Computed values

MgZn3SSe3 (Pm) by r2SCAN → volume 22.7 Å³ per atom
MoO₉ReTe (Amm2) by SevenNet-l3i5 (machine-learned potential) → volume 15.8 Å³ per atom
TiIn intermetallic (Pm3̄m) by PBE → volume 19.4 Å³ per atom
B2 TiRu (Pm-3m), at 4.5 GPa by r2SCAN → volume 14.2 Å³ per atom [expt.: TiRu (Pm-3m) at ambient pressure: volume = 14.47 Å³/atom (diffraction)]
cubic zirconium(IV) oxide (Fm3̄m) by PBE → volume 11.2 Å³ per atom [expt.: volume = 11.34 Å³/atom (diffraction)]
cubic K₂O₃Sn₂ by WC → volume 20.3 Å³ per atom [expt.: K2O3Sn2 (R-3m): volume = 21.28 Å³/atom (diffraction)]
ordered PtNiSi₀.₅Ge₁.₅ (Pm), ε_biax = +1% in the (001) plane by PBEsol → volume 14.5 Å³ per atom
Ca₃SeSi (P3m1) by rev-vdW-DF2 → volume 28.0 Å³ per atom
AlIn₂S₂Te₂ (P3m1) by PBE+D3(BJ) → volume 27.3 Å³ per atom
magnesium cadmium calcium sulfide Mg₂CdCaS₄ (Cm) by PET-MAD-S 1.6 (machine-learned potential) → volume 25.3 Å³ per atom
ordered Sc₀.₅In₀.₅N (P4/mmm), at 6 GPa by PBE → volume 12.0 Å³ per atom
HfW2Mo3N6 (P-3m1) by PET-OMat-S (machine-learned potential) → volume 10.4 Å³ per atom